Crystal & Symmetry & Case & Theory & Remark & Result & observed \\
\hline
FeSi-type MnSi & - & +1% (001) biaxial strain & GGA-PBEsol & - & average DOS within approximately ±0.2 eV of the Fermi level 0.668 states/eV per atom; spin polarization near the Fermi level -47.92 %; maximum site-projected spin moment 1.032 μB & unstrained MnSi (B20, P213): ordered moment 0.4 μB (for Mn, approximate, low-temperature helical phase) \\
AgIn$_{3}$ & I4/mmm, tetragonal & +1% (001) biaxial strain & GGA-PBEsol & - & unit-cell edge length a 4.545 Å; c-axis length 8.767 Å; ρ$_{calc}$ 8.295 g/cm³; avg. NN distance r$_{NN}$ 3.157 Å; shortest Ag–X distance (X in the first shell) 3.157 Å; maximum first-shell bond length around silver 3.214 Å & - \\
CsLiNbO$_{6}$Ta & R3m, rhombohedral & - & SevenNet-l3i5+D3(BJ) (machine-learned potential) & - & atomic volume 13.7 Å3/atom & - \\
InKO$_{6}$Sn$_{2}$ & P4/mmm, tetragonal & - & MACE-MPA-0 (machine-learned potential) & - & atomic volume 13.5 Å3/atom & - \\
wurtzite CuI & - & +0.8% uniaxial deformation along [0001] & GFN1-xTB (tight binding) & - & atomic volume 29.8 Å3/atom & unstrained CuI (P63mc): volume 28.51 Å³/atom (diffraction) \\
NbSe$_{6}$Sn$_{2}$ & C2/m, monoclinic & - & PBE+D3(BJ) & - & atomic volume 24.4 Å3/atom & - \\
anatase-type O$_{2}$Zr & - & -2.25% uniaxial deformation along [001] & GGA-PBEsol & - & lowest optical phonon frequency at Γ (imaginary shown as negative) 134.6 cm⁻¹; average ε$_{∞}$ 4.490; static refractive index n(0) averaged over directions 2.119; birefringence Δn (n$_{e}$ − n$_{o}$) -0.050 & unstrained O2Zr (baddeleyite, P21/c): size of the birefringence 0.07 (greatest minus least index); unstrained O2Zr (phase not stated): electronic permittivity 4.8 (refractive index squared), refractive index 2.19 \\
anatase O$_{2}$Ti & I4$_{1}$/amd, tetragonal & - & GGA-PBEsol & - & polycrystalline shear wave velocity 3.849 km s⁻¹; θ$_{D}$ from the mean sound velocity 574.9 K & O2Ti (rutile, P42/mnm): transverse speed of sound 5.14 km/s (polycrystal, Hill average from single-crystal data), Debye temperature 778 K (295 K, calorimetric, specific heat) \\
O$_{6}$Sr$_{2}$TiZr & P4mm, tetragonal & at a pressure of 4 GPa & PW91+U & doubtful & directionally averaged hole effective mass (harmonic mean) 1.276 m_e & - \\
C$_{2}$GaV & P3m1, trigonal & +2% (0001) biaxial strain & GGA-PBEsol & doubtful: the average over energy may be far from the value at the Fermi level itself, and can even change the other way & average DOS within approximately ±0.4 eV of the Fermi level 0.375 states/eV per atom & - \\
As$_{3}$NSi$_{3}$ & P6$_{3}$/m, hexagonal & +1.5% (0001) biaxial strain & GGA-PBEsol & - & atomic volume 20.5 Å3/atom & - \\
BrCa$_{2}$Cl$_{5}$Rb$_{2}$ & Cmmm, orthorhombic & fixed Cs$_{2}$Ca$_{2}$Cl$_{5}$Br cell & RPBE & - & calculated E$_{g}$ 5.07 eV & - \\
C$_{6}$Ta$_{4}$TiW & C2/m, monoclinic & - & DFT-LDA & - & calculated E$_{g}$ 0.00 eV & - \\
HfSi$_{3}$Ti$_{2}$ & Cmmm, orthorhombic & at a pressure of 4 GPa & r2SCAN meta-GGA & - & calculated E$_{g}$ 0.00 eV & - \\
Li2TiWO6 & P4/m & - & GGA-PBEsol & - & atomic volume 10.5 Å3/atom & - \\
AlGaP2 & P3m1 & - & PBE+D4 & doubtful: the k-points may have missed a band edge, or a crossing of bands & effective mass of electrons 0.16 m_e & - \\
MoSSe & P3m1, trigonal & +3% (0001) biaxial strain & PBE+D3(BJ) & - & relative change in the (0001) interplanar spacing -1.072 % & - \\
C$_{4}$NbTa$_{4}$V & C2/m, monoclinic & - & MS2 & - & atomic volume 12.2 Å3/atom & - \\
Bi$_{2}$S$_{3}$ & - & freestanding sheet & PBE+D3(BJ) & - & electron affinity 5.27 eV & - \\
ordered Sn$_{0.25}$Si$_{0.75}$ & P$\bar{4}$m2, tetragonal & - & DFT-LDA & without LO-TO splitting & top zone-centre optical mode 460 cm⁻¹ & - \\
MoNb$_{2}$S$_{8}$W & Pmm2, orthorhombic & - & DFT-LDA & - & average DOS within approximately ±0.4 eV of the Fermi level 0.378 states/eV per atom & - \\
MnFe2Al2O7 & Cc & - & PBE+U & - & unit-cell edge length a 13.45 Å; b-axis length 9.482 Å; c-axis length 5.324 Å; interaxial angle β in the conventional cell 111.2 deg & - \\
alpha-Ca & - & -1% uniaxial deformation along [001] & SevenNet-0 (machine-learned potential) & - & elastic strain energy 0.159 meV per atom; uniaxial stress (tension positive) -0.120 GPa & - \\
Mg$_{2}$O$_{6}$SiTi & R3, rhombohedral & at a pressure of 9 GPa & GGA-PBE & - & calculated E$_{g}$ 3.50 eV & - \\
3C-CSi & - & -1.5% uniaxial deformation along [001] & vdW-DF-cx & doubtful: the result may have an error that comes from the set-up or the analysis & effective mass of electrons 0.30 m_e & unstrained CSi (zincblende, F-43m): electron mass 0.31 m_e \\
AsB$_{2}$N & Pm, monoclinic & under +1.5% shear between [001] and [010] & AM05 & - & calculated E$_{g}$ 0.00 eV & - \\
BaSrTi2O6 & Fm-3m & -4.5% uniaxial strain along [111], other dimensions held & GGA-PBEsol & - & avg. NN distance r$_{NN}$ 2.095 Å; shortest Sr–X distance (X in the first shell) 2.705 Å; maximum first-shell bond length around strontium 2.788 Å & - \\
Y2S2Se & P-3m1 & - & DFT-LDA & - & effective mass of electrons 0.89 m_e & - \\
Sn5SSe4 & R-3m & +0.5% biaxial strain in the (0001) plane & PET-OMAD-S (machine-learned potential) & - & elastic strain energy 0.209 meV per atom; direction-averaged in-plane stress σ$_{ip}$ (positive for tension) 0.263 GPa & - \\
Al$_{2}$BN$_{6}$Sc$_{3}$ & Cm, monoclinic & - & GGA-PBEsol & - & atomic volume 11.9 Å3/atom & - \\
rhombohedral In$_{2}$O$_{3}$ & - & -1% (0001) biaxial strain & GGA-PBE & without LO-TO splitting & top zone-centre optical mode 578 cm⁻¹ & unstrained In2O3 (R-3c): highest zone-centre phonon 590.3 cm⁻¹ (powder, room-temperature Raman scattering) \\
C$_{2}$Ge$_{2}$PbSi$_{3}$ & P3m1, trigonal & - & GFN1-xTB (tight binding) & - & atomic volume 17.3 Å3/atom & - \\